Sr3V2O8 [R-3m]
functional: r2SCAN meta-GGA
computed least direct gap: 4.25 eV
expt.: band gap = 3.45 eV (powder, 295 K, UV-visible diffuse reflectance)

RbCuSe [P63/mmc]
functional: HSE06 hybrid DFT
computed least direct gap: 1.23 eV
density: 4.74 g/cm³
energy above competing phases: 40 meV/atom

monoclinic Y$_2$Ti$_3$O$_9$ [No. 9]
functional: HSE06 hybrid DFT
computed least direct gap: 3.91 eV

monoclinic LiLu$_2$CuSe$_4$ [No. 11]
functional: HSE06 hybrid DFT
computed least direct gap: 2.44 eV

orthorhombic BiCdO$_2$Br [No. 63]
functional: HSE06 hybrid DFT
computed least direct gap: 3.27 eV
density: 7.32 g/cm³
energy above competing phases: 63 meV/atom

cubic Rb$_2$NaBiCl$_6$ [No. 225]
functional: HSE06 hybrid DFT
computed least direct gap: 4.90 eV

tetragonal CsCaAs [No. 129]
functional: HSE06 hybrid DFT
computed least direct gap: 2.52 eV

orthorhombic sodium phosphorodithioate (Na$_3$PO$_2$S$_2$) [No. 42]
functional: HSE06 hybrid DFT
computed least direct gap: 5.10 eV

YSiB3O8 [P212121]
functional: HSE06 hybrid DFT
computed least direct gap: 7.40 eV

tetragonal PtB$_2$S$_4$ [No. 87]
functional: HSE06 hybrid DFT
computed least direct gap: 3.24 eV

monoclinic RuAsP [No. 14]
functional: HSE06 hybrid DFT
computed least direct gap: 1.66 eV

monoclinic arsenious sulfide (As$_2$S$_3$) [No. 5]
functional: HSE06 hybrid DFT
computed least direct gap: 2.27 eV
expt.: As2S3 (phase not stated): smallest direct gap = 2.8 eV (single crystal, absorption)

Li2GeSe3 [Cmc21]
functional: HSE06 hybrid DFT
computed least direct gap: 2.90 eV
density: 3.74 g/cm³
energy above competing phases: 6 meV/atom

FrUTaO6 [P21], no spin
functional: r2SCAN meta-GGA
computed least direct gap: 2.02 eV

tetragonal Li$_2$SrGeS$_4$ [No. 121]
functional: HSE06 hybrid DFT
computed least direct gap: 3.12 eV
expt.: band gap = 3.75 eV (powder, optical absorption edge)

rhombohedral GaGeS [No. 166]
functional: r2SCAN meta-GGA
computed least direct gap: 0.38 eV

orthorhombic Rb$_4$CdSbCl$_3$ [No. 31]
functional: HSE06 hybrid DFT
computed least direct gap: 1.03 eV
computed band gap with spin-orbit coupling: 1.00 eV
density: 3.28 g/cm³
energy above competing phases: 29 meV/atom

orthorhombic CsLi$_2$Cl$_3$ [No. 63]
functional: HSE06 hybrid DFT
computed least direct gap: 6.98 eV

monoclinic IrTeI [No. 11]
functional: r2SCAN+rVV10
computed least direct gap: 0.92 eV

monoclinic Bi$_2$AuGeSe$_5$ [No. 10]
functional: HSE06 hybrid DFT
computed least direct gap: 0.94 eV

tetragonal CdZr(AsO$_4$)$_2$ [No. 119]
functional: HSE06 hybrid DFT
computed least direct gap: 5.57 eV
density: 5.45 g/cm³
energy above competing phases: 33 meV/atom

brucite MDH [No. 164]
functional: r2SCAN+rVV10
computed least direct gap: 5.26 eV

ilmenite-type silver metaantimonate
functional: HSE06 hybrid DFT
computed least direct gap: 1.85 eV
expt.: AgSbO3 (Fd-3m): optical gap = 2.3 eV (at room temperature, by spectroscopic ellipsometry, on a polished pressed pellet)

trigonal Li$_7$Mn$_2$O$_6$F$_3$ [No. 162]
functional: r2SCAN+U
computed least direct gap: 2.99 eV